DFT results

| formula | space group | functional | result | observed |
|---|---|---|---|---|
| RbCr3S5 | C2/m | r2SCAN+DMFT at 600 K with a fixed double counting, paramagnetic | largest instantaneous local moment along one axis by DMFT 3.27 μB; paramagnet's largest lasting local moment along one axis by DMFT 3.00 μB | - |
| Fe2 Ge3 O8 | No. 12 | PBEsol+DMFT at 600 K, paramagnetic | largest instantaneous local moment along one axis by DMFT 3.89 μB; paramagnet's largest lasting local moment along one axis by DMFT 3.88 μB; gap of the paramagnet by DMFT 2.45 eV | - |
| Cr1 O4 W1 | No. 65 | PBEsol+DMFT at 600 K, paramagnetic | largest instantaneous local moment along one axis by DMFT 3.09 μB; paramagnet's largest lasting local moment along one axis by DMFT 2.93 μB; paramagnet's gap by DMFT 0.0 eV | - |
| Zn2Mn3O8 | P63mc | PBEsol+DMFT at 600 K, paramagnetic | largest instantaneous local moment along one axis by DMFT 3.15 μB; paramagnet's largest lasting local moment along one axis by DMFT 2.95 μB; gap of the paramagnet by DMFT 1.87 eV | - |
| hexagonal SrMnO3 | No. 194 | PBEsol+DMFT at 600 K, paramagnetic | largest instantaneous local moment along one axis by DMFT 3.12 μB; paramagnet's largest lasting local moment along one axis by DMFT 2.90 μB; gap of the paramagnet by DMFT 1.97 eV | SrMnO3 (4H hexagonal perovskite, P63/mmc): band gap 2.5 eV (film, UV-Vis transmission) |
| Cd1 O3 V1 | No. 62 | PBEsol+DMFT at 600 K, paramagnetic | largest instantaneous local moment along one axis by DMFT 1.58 μB; paramagnet's largest lasting local moment along one axis by DMFT 1.00 μB; gap of the paramagnet by DMFT 0.8 eV | - |
| Co2 Mn3 O8 | No. 31 | PBEsol+DMFT at 600 K, paramagnetic | largest instantaneous local moment along one axis by DMFT 3.14 μB; paramagnet's largest lasting local moment along one axis by DMFT 2.96 μB; gap of the paramagnet by DMFT 2.14 eV | - |
| calcite-type VBO3 | - | r2SCAN+DMFT at 600 K, paramagnetic | largest instantaneous local moment along one axis by DMFT 2.15 μB; paramagnet's largest lasting local moment along one axis by DMFT 1.98 μB | - |
| Ba1 Mn1 Se3 | No. 15 | r2SCAN+DMFT at 600 K, paramagnetic | largest instantaneous local moment along one axis by DMFT 3.52 μB; paramagnet's largest lasting local moment along one axis by DMFT 3.30 μB | - |
| Mn3(PO4)2 | P21/c | PBEsol+DMFT at 600 K, paramagnetic | largest instantaneous local moment along one axis by DMFT 4.89 μB; paramagnet's largest lasting local moment along one axis by DMFT 4.88 μB; gap of the paramagnet by DMFT 5.21 eV | - |
| Ba1 O4 Ru1 | No. 14 | PBEsol+DMFT at 600 K, paramagnetic | largest instantaneous local moment along one axis by DMFT 1.97 μB; paramagnet's largest lasting local moment along one axis by DMFT 1.30 μB; gap of the paramagnet by DMFT 0.5 eV | - |
| Mg5 O6 V1 | No. 12 | r2SCAN+DMFT at 600 K, paramagnetic | largest instantaneous local moment along one axis by DMFT 2.99 μB; paramagnet's largest lasting local moment along one axis by DMFT 2.93 μB; gap of the paramagnet by DMFT 3.6 eV | - |
| Ca3Mo2O7 | Cc | r2SCAN+DMFT at 600 K, paramagnetic | largest instantaneous local moment along one axis by DMFT 2.16 μB; paramagnet's largest lasting local moment along one axis by DMFT 1.62 μB; gap of the paramagnet by DMFT 0.0 eV | - |
| Ti2VO4 | Fdd2 | r2SCAN+DMFT at 600 K, paramagnetic | largest instantaneous local moment along one axis by DMFT 2.49 μB; paramagnet's largest lasting local moment along one axis by DMFT 2.19 μB; gap of the paramagnet by DMFT 0.0 eV | - |
| Ca2 Nb1 O4 | No. 55 | r2SCAN+DMFT at 600 K, paramagnetic | largest instantaneous local moment along one axis by DMFT 1.46 μB; paramagnet's largest lasting local moment along one axis by DMFT 0.85 μB | - |
| Ba3VO5 | I4/mcm | PBEsol+DMFT at 600 K, paramagnetic | largest instantaneous local moment along one axis by DMFT 1.56 μB; paramagnet's largest lasting local moment along one axis by DMFT 0.97 μB; gap of the paramagnet by DMFT 0.27 eV | - |